Si6Ta2Zr [C222] by DFT-LDA => E_form -0.60 eV atom⁻¹
F8LaSrY [C2] by WC (remark: doubtful: it includes the strain energy of another functional's geometry) => E_form -4.04 eV atom⁻¹
BrHgLiS [P3m1] by PET-OMat-S (machine-learned potential) => bulk modulus B0 31 GPa
CoNiZnZr [F-43m] by HSE => mean atomic volume 13.7 Å³/atom
Co2N [Pnnm], +5.4% shear strain between [010] and [100] by r²SCAN => lowest optical-branch frequency at the BZ center (negative for an imaginary mode) 120.6 cm^-1
wurtzite BP [P63mc], -3.6% uniaxial strain along [0001] by GGA-PBEsol => lowest optical-branch frequency at the BZ center (negative for an imaginary mode) 195.3 cm^-1, average electronic part of the relative permittivity 9.262, static refractive index n(0) averaged over directions 3.043, double refraction (ne − no) 0.028 [measured: unstrained BP (F-43m): refractive index = 3 (at 632.8 nm, 298 K, Brewster angle); unstrained BP (zincblende, F-43m): electronic permittivity = 8.6]
FeLaMnSi2 [I-4m2] by DFT-LDA => net magnetic moment μ 0.45 Bohr magnetons per atom
AlNi2Y2 [Immm], same cell size and shape as Er2Ni2Al by r²SCAN => mean density of states in a window of roughly ±0.2 eV centred on EF 0.619 states/eV per atom
β-O5V2, -1.2% uniaxial strain parallel to [100] by PET-MAD-S 1.6+D3(BJ) (machine-learned potential) => lowest optical-branch frequency at the BZ center (negative for an imaginary mode) 101.6 cm^-1
AgCsF6Pb [P312] by HSE => calculated Eg (direct) 3.482 eV
AlAsB2P2 [I-4m2] by GW (G0W0@r2SCAN) => calculated Eg (direct) 1.575 eV
AgAlTe2 [Pmn21], +0.8% (100) biaxial strain by HSE => calculated Eg (direct) 0.743 eV, strain energy 0.822 meV per atom, average in-plane normal stress (+ tensile, − compressive) 0.554 GPa [measured: unstrained AgAlTe2 (I-42d): band gap = 2.27 eV (300 K, room-temperature measurement quoted from Tell et al.)]
ordered In2.5Ga0.5S4 [I-4], +2% uniaxial strain parallel to [110] by HSE => mean atomic volume 23.7 Å³/atom
InLa2 [I4/mmm] by DFT-LDA => E_form -0.39 eV atom⁻¹
Ge4Si [I4/mmm] by HISS => mean atomic volume 18.6 Å³/atom
AsIn6P5 [P-4m2] by r²SCAN => CBM effective mass 0.06 m₀
half-Heusler BiErPt, +1% (001) biaxial strain by GGA-PBEsol => density 12.73 g cm⁻³, mean nearest-neighbor separation 2.893 Å, shortest Er–X distance (X in the first shell) 2.893 Å, longest Er bond length in the first coordination shell 2.893 Å, out-of-plane strain ε⊥ for the (001) orientation -0.856 %
NiRu2 [P-3m1], +0.8% (0001) biaxial strain by HISS => calculated energy gap 0.00 eV
AgCaLaPd [F-43m] by GGA-PBEsol => E_form -0.47 eV atom⁻¹
Cl4PdSr [I4/mcm] by HSE => maximum zone-centre vibrational frequency of the computational cell 313.1 cm^-1
SC16 AsGa, (111) biaxial strain, ε∥ = +2.25%, ε⊥ = 0 by r²SCAN => strain energy 10.62 meV per atom, average in-plane normal stress (+ tensile, − compressive) 3.410 GPa
Cd4MgS4Se [R3m], +2.4% biaxial strain in the (11-20) plane by HSE => calculated energy gap 1.60 eV
PS3Tl [Immm] by r2SCAN+SOC => mean atomic volume 25.5 Å³/atom [measured: volume = 24.65 Å³/atom (diffraction)]
Zn3Ga3Si2TaO14 [P321] by SevenNet-0 (machine-learned potential) (remark: without LO-TO splitting) => highest Γ-point phonon frequency 999 cm^-1